Formula  Space group  Case  measured  Method  Remark  Result
KSn2Br5  I4/mcm  on the lattice of KSn2I5  -  HSE06@PBE  -  computed band gap 3.32 eV
Cs4HgCdTe2  R-3m  +2% biaxial strain in the (0001) plane  -  HSE06@PBE  doubtful: the k-points may have missed a band edge, or a crossing of bands  computed band gap 2.27 eV
AsGa₃Sb₂  I4̄m2  fixed In₃AsSb₂ cell  -  PBEsol  -  minimum optical phonon frequency ω_min at the Γ point (imaginary modes negative) 56.68 cm-1
SnZnSeTe  P3m1  -  -  PBE  -  direction-averaged hole mass mh (harmonic mean) 0.314 m_e; elastic modulus C11 60.44 GPa; elastic modulus C12 25.81 GPa; elastic modulus C13 13.61 GPa; elastic modulus C33 35.23 GPa
BiInSb₂Te₆  R3m  2 GPa  -  LDA  -  DOS at the Fermi level 0.035 states/eV per atom
high quartz (O₂Si)  -  +2% (101̄0) biaxial strain  -  non-SCC DFTB (tight binding)  -  E(ε) − E(0) 6.989 meV atom⁻¹; mean in-plane stress σ∥ (positive = tensile) 4.288 GPa
Al₄CoNi₂Ru  R3̄m  -  -  PBE  -  mean density of states in a window of roughly ±0.2 eV centred on EF 0.472 states/eV per atom; spin polarisation near the Fermi level 10.50 %; maximum atom-resolved spin moment 0.753 μ_B
K2MnF6  P63mc  -  -  PBE+U  -  magnetic moment per atom 0.33 μB/atom
ordered Mg₀.₅Cd₀.₅Te  R3m  -  -  optB88-vdW  -  computed band gap 1.20 eV
ordered PbSe₀.₅Te₀.₅  R3̄m  -  -  optB88-vdW  -  bulk modulus K 46 GPa
Cd₄O₄SbY  P4/mmm  2.5 GPa  -  r2SCAN  -  computed band gap 0.33 eV
Ga3AlP4  Amm2  -2% biaxial strain in the (001) plane  -  PW91  -  conduction-band effective mass 0.34 m_e
CaMgAsBr  Pmm2  on the lattice of CaMgAsI  -  HSE06  -  computed minimum direct energy gap 1.899 eV
InTe  -  sheet, on the lattice of InSe  -  LDA  -  ionization potential 5.21 eV
Ge₂N₄Si  R3m  -1.5% (0001) biaxial strain  -  PBE0@PBE  -  computed band gap 3.79 eV
AsBr₄Cs  Cmmm  -  -  LDA  doubtful: it includes the strain energy of another functional's geometry  ΔEf -1.06 eV per atom
CrCuO₂  C2/m  -0.5% (001) biaxial strain  CrCuO2 (R-3m): ordered moment 2.8 μB (for Cr, give or take 0.2, the largest moment of an elliptical helix, at 5 K, by neutron diffraction, on a single crystal)  HSE06  -  maximum atom-resolved spin moment 2.867 μ_B
CdSe  Fm-3m  -  -  rSCAN  doubtful  mean density of states in a window of roughly ±0.2 eV centred on EF 0.067 states/eV per atom
FeGa₄  Im3̄m  -  -  MACE-MPA-0 (machine-learned potential)  -  atomic volume 16.7 Å3/atom
dyscrasite (Ag₃Sb)  Pmm2  -  volume 18.93 Å³/atom (diffraction)  PET-MAD-S 1.6 (machine-learned potential)  -  atomic volume 19.8 Å3/atom
TiSi2  Fm-3m  -  -  PBE  -  magnetic moment per atom 0.11 μB/atom
ordered HgSe₀.₅Te₀.₅  P3m1  -  -  PBEsol0  doubtful: the k-mesh, or the interpolation on it, may be too coarse  computed band gap 0.63 eV
GeP  -  2D sheet, in-plane εxx = εyy = -2.4%  -  PBEsol  doubtful  direction-averaged hole mass mh (harmonic mean) 0.320 m_e
ordered AlP₀.₇₅As₀.₂₅  P4̄m2  +1.5% (001) biaxial strain  -  PBE  without LO-TO splitting  highest phonon wavenumber at q = 0 (without LO–TO splitting) 439 cm-1